Simulation summary

At the HSE06+D3 level, MoS2 in P-6m2, No. 187 shows a calculated E_g of 1.67 eV.

According to r2SCAN, LiLuS2 in R-3m, No. 166 (under biaxial strain of -4.5% in the (0001) plane, other dimensions fixed) has a calculated E_g of 1.90 eV.

At the SCAN level, Ru4CoPtAl6 in P4/mmm, No. 123 (under biaxial strain of +1% in the (001) plane, other dimensions fixed) shows a DOS near E_F (about ±0.4 eV) of 0.571 states/eV per atom.

At the HSE06 level, Hf6NO in P-3, No. 147 ((0001)-plane biaxial strain: +2%) shows a calculated E_g of 0.00 eV.

According to PBEsol, Li14Mn2O9 in P-3, No. 147 ((0001)-plane biaxial strain: +3%) has a maximum atom-resolved spin moment of 3.810 Bohr magnetons, an energy relative to the unstrained structure of 6.973 meV per atom and an average in-plane stress (tensile positive) of 3.897 GPa.

At the WC level, CO2 in P6322 shows a volume per atom of 8.8 Å³/atom. In the lab, CO2 (Pa-3) shows a volume of 14.82 Å³/atom (150 K, diffraction).

At the HSE06 level, Zr4W in I4/m, No. 87 shows a bulk modulus K of 97 GPa.

At the HSE06 level, Li2ZnGeS4 in I-42m, No. 121 shows a calculated E_g of 3.45 eV. Experiment gives Li2ZnGeS4 (α, orthorhombic) a band gap of 4.07 eV.